As measured, Ca2ZnN2 (I4/mmm) at ambient pressure has a volume of 16.26 Å³/atom (diffraction). Calculations on Ca2ZnN2 (I4/mmm) (at p = 16 GPa) with PET-OMAD-S (machine-learned potential) yield a volume of 13.5 Å³ per atom.
When Ti (P63/mmc) is measured, the volume is 17.66 Å³/atom (diffraction). With PBE, we obtain for titanium (Fm-3m) a volume of 17.4 Å³ per atom.
Measurements on SrCN2 (R-3m) find a volume of 17.12 Å³/atom (293 K, diffraction). Calculations on β-strontium carbodiimide with PBEsol yield a volume of 16.9 Å³ per atom.
With SevenNet-l3i5 (machine-learned potential), we obtain for ordered MoZr0.5Ti0.5N2 (P4mm) a volume of 10.6 Å³ per atom.
Calculations on ordered Sn0.25Si0.75 (P3m1) with GFN1-xTB (tight binding) yield a volume of 24.1 Å³ per atom.
In the lab, Au (Fm-3m) shows a volume of 16.96 Å³/atom (diffraction). With r2SCAN, we obtain for fcc gold a volume of 17.5 Å³ per atom.
As measured, BAs (F-43m) has a volume of 13.63 Å³/atom (diffraction). Calculations on c-boron monoarsenide with PBE+D4 yield a volume of 13.5 Å³ per atom.
With PBE, we obtain for Zr3ScN4 (Pm-3m) a volume of 11.9 Å³ per atom.
Calculations on TiNbC2 (P4/mmm) with r2SCAN yield a volume of 10.7 Å³ per atom.
Calculations on CaCuO2 (P4/mmm) (+2% biaxial strain in the (100) plane) with r2SCAN yield a volume of 12.0 Å³ per atom.
With PW91, we obtain for CaPt5 (P6/mmm) a volume of 18.6 Å³ per atom.
Calculations on W2AgPt (Pmm2) with PET-OMAD-S (machine-learned potential) yield a volume of 15.4 Å³ per atom.
In the lab, HfSiSe (P4/nmm) shows a volume of 18.27 Å³/atom (diffraction). With PBEsol, we obtain for hafnium silicon selenide (P4/nmm) a volume of 17.6 Å³ per atom.
With PET-OMat-S (machine-learned potential), we obtain for Ti2MoCN2 (P3m1) a volume of 10.0 Å³ per atom.
Measurements on unstrained ZnTe (F-43m) find a volume of 28.22 Å³/atom (diffraction). With PBE, we obtain for zinc blende ZnTe (+2% [111] uniaxial strain) a volume of 29.6 Å³ per atom.
In the lab, unstrained Pd (Fm-3m) shows a volume of 14.71 Å³/atom (diffraction). With PBEsol, we obtain for Pd (Fm-3m) (+2.25% biaxial strain in the (001) plane) a volume of 14.7 Å³ per atom.
With PET-MAD-S 1.6 (machine-learned potential), we obtain for VFeSb (F-43m) (at p = 6 GPa) a volume of 15.3 Å³ per atom.
Calculations on TaW3 (P4/mmm) with PBEsol yield a volume of 16.1 Å³ per atom.
Calculations on RuVN2 (P-6m2) with rVV10 yield a volume of 9.6 Å³ per atom.
Experiment gives TiH2 (Fm-3m) a volume of 7.25 Å³/atom (diffraction). Calculations on titanium(II) hydride (P42/mnm) with r2SCAN yield a volume of 8.2 Å³ per atom.
Measurements on RbCl (Fm-3m) find a volume of 35.63 Å³/atom (diffraction). With PBE+D3, we obtain for rock salt rubidium chloride a volume of 37.7 Å³ per atom.
In experiments on RuTi (Pm-3m), the volume is 14.47 Å³/atom (diffraction). Calculations on B2 RuTi with PBEsol yield a volume of 14.1 Å³ per atom.
In experiments on LaIr2 (Fd-3m), the volume is 18.92 Å³/atom (diffraction). Calculations on LaIr2 (Fd-3m) with vdW-DF2 yield a volume of 20.8 Å³ per atom.
In experiments on TaB2 (P6/mmm), the volume is 8.90 Å³/atom (diffraction). With PBEsol, we obtain for AlB2-type TaB2 (P6/mmm) a volume of 9.0 Å³ per atom.